Formula & Space group & Case & lab value & Functional & Remark & Result \\
\hline
Ti₃VC₂P₂ & P3m1, no. 156 & - & - & PET-OMAD-S (machine-learned potential) & - & V/N 11.8 Å3/atom \\
Sr₂AgCuO₄ & C2/m, no. 12 & - & - & DFT (PBEsol) & - & unit-cell edge length a 7.329 Å; unit-cell parameter b 8.924 Å; c-axis length 3.509 Å; density ρ 5.944 g/cm^3; nearest-neighbor distance averaged over all atoms 2.047 Å; β (conventional cell) 90.67 degrees \\
NaLi₂VO₄ & I4̄2m, no. 121 & - & - & HSE12+SOC & - & calculated E_gap 5.95 eV \\
In₂AlN₃ & P3m1, no. 156 & - & - & PBEsol+D3(BJ) & - & V/N 13.4 Å3/atom \\
InScO₃ & R32, no. 155 & - & - & r2SCAN meta-GGA & - & CBM effective mass 0.37 m0 \\
Co3Ga2B2 & Cmmm & on the lattice of Co3Al2B2 & - & HSEsol & - & calculated E_gap 0.00 eV \\
ZrNbB₄ & Immm, no. 71 & - & - & r2SCAN meta-GGA & - & electron-phonon resistivity at 300 K 8.0 uOhm cm \\
Cu₂MnSiSe₄ & I4̄2m, no. 121 & (001)-plane biaxial strain: +1.6%, cell clamped out of plane & - & HSE06 hybrid DFT & without LO-TO splitting & maximum zone-center phonon frequency (no LO-TO splitting) 405 1/cm \\
rutile vanadium dioxide & P4₂/mnm, no. 136 & +1.5% isotropic strain within the (110) plane & - & DFT (PBEsol) & - & net spin moment 0.33 μB/atom \\
AlCo₃Ge₂ & P6/mmm, no. 191 & - & - & DFT (PBEsol) & - & C13 99.76 GPa; C33 341.7 GPa; C44 88.63 GPa; highest spin magnetic moment among all atomic sites 0.076 Bohr magnetons; VRH Poisson's ratio 0.269; speed of sound (longitudinal, polycrystalline) 6.455 km/s \\
Li₂SnGeSe₃S & Cm, no. 8 & (100)-plane biaxial strain: +1.6%, cell clamped out of plane & - & DFT (PBEsol) & - & total energy per atom referenced to zero strain 3.302 meV per atom; mean in-plane normal stress in the tension-positive convention 1.400 GPa \\
SrPbF6 & P312 & on the lattice of SrSnF6 & - & DD-r2SCANH & - & calculated E_gap 9.18 eV \\
NaHg₂GaS₄ & I4̄2m, no. 121 & - & - & DFT (PBEsol) & - & formation energy per atom -0.58 eV per atom \\
LaMg & Cmcm, no. 63 & at the lattice parameters of LaIn & - & DFT (PBEsol) & - & lowest zone-centre optic mode frequency (negative when imaginary) 43.43 1/cm \\
Be₂Zn₂TeSe₃ & Pm, no. 6 & -2% isotropic strain within the (100) plane & - & DFT (PBEsol) & - & V/N 20.1 Å3/atom \\
SnGeSeTe & P4mm, no. 99 & - & - & MACE-MPA-0 (machine-learned potential) & - & lowest zone-centre optic mode frequency (negative when imaginary) -25.92 1/cm \\
Mg2V2O7 & C2/m & - & Mg2V2O7 (P-1): static permittivity 10.5 (polycrystal, microwave dielectric measurement) & r2SCAN meta-GGA & doubtful: two programs disagree under PBEsol & low-frequency dielectric constant 40.5 \\
Pb₃Zn₂SeTe₄ & R3m, no. 160 & - & - & PET-OMAD-S (machine-learned potential) & without LO-TO splitting & maximum zone-center phonon frequency (no LO-TO splitting) 140 1/cm \\
BaSr₂CaSe₄ & P2/m, no. 10 & uniaxial strain ∥ [100]: -2% & - & r2SCAN meta-GGA & - & total energy per atom referenced to zero strain 2.431 meV per atom; uniaxial normal stress (compression negative) -1.233 GPa \\
ordered Nb₂.₅Ta₀.₅Ir & P4̄m2, no. 115 & - & - & DFT-LDA & - & calculated E_gap 0.00 eV \\
germanium(IV) sulfide & P6₃mc, no. 186 & - & - & r2SCAN+D3(BJ) & - & lowest zone-centre optic mode frequency (negative when imaginary) 29.68 1/cm \\
wurtzite CdSe & P63mc & -1.5% biaxial strain in the (11-20) plane & unstrained CdSe (P63mc): volume 28.05 Å³/atom (diffraction) & bond-order (force field) & - & V/N 27.2 Å3/atom \\
InBN₂ & I4̄2d, no. 122 & - & - & r2SCAN meta-GGA & - & density ρ 6.614 g/cm^3; nearest-neighbor distance averaged over all atoms 1.754 Å; unit-cell edge length a 4.512 Å; c-axis length 7.579 Å; average nearest-neighbor distance at the 4-coordinate B site 1.616 Å \\
ZrAgZn₂ & F4̄3m, no. 216 & - & - & HISS & - & lowest zone-centre optic mode frequency (negative when imaginary) 134.8 1/cm \\
SrCaZr₂O₆ & Imm2, no. 44 & - & - & DFT (PBEsol) & without LO-TO splitting & maximum zone-center phonon frequency (no LO-TO splitting) 781 1/cm \\
NaHfS₂ & R3̄m, no. 166 & - & - & DFT (PBEsol) & - & C13 37.77 GPa; C33 98.59 GPa; C44 39.26 GPa; intraband plasma frequency ωp (isotropic average) 4.243 eV; ħω_p,ab 5.090 eV; Drude ħω_p (c-axis component) 1.478 eV \\
NiPtAg2O4 & P2/m & - & - & HSE06 hybrid DFT & - & unit-cell edge length a 6.174 Å; unit-cell parameter b 2.931 Å; c-axis length 6.365 Å; density ρ 8.624 g/cm^3; nearest-neighbor distance averaged over all atoms 1.994 Å; β (conventional cell) 116.9 degrees \\
TaIrAl & I4mm, no. 107 & - & - & PET-OMat-S (machine-learned potential) & - & V/N 15.5 Å3/atom \\
In₇Sn₂ & P3̄1m, no. 162 & (112̄0)-plane biaxial strain: +1.6%, cell clamped out of plane & - & r2SCAN meta-GGA & - & nearest-neighbor distance averaged over all atoms 3.340 Å; shortest Sn–neighbor distance in the first coordination shell 3.339 Å; longest Sn–X distance (X = first-shell neighbor) 3.441 Å \\
ZnSnO3 & Amm2 & - & - & RPA@r2SCAN & - & formation energy per atom -1.53 eV per atom \\
ordered Si₀.₅Ge₀.₅ & P6̄m2, no. 187 & - & - & PET-OMat-S (machine-learned potential) & - & lowest zone-centre optic mode frequency (negative when imaginary) 66.73 1/cm \\
RhPtNi₂Ge₂ & P4mm, no. 99 & - & - & DFT (PBEsol) & - & V/N 13.1 Å3/atom \\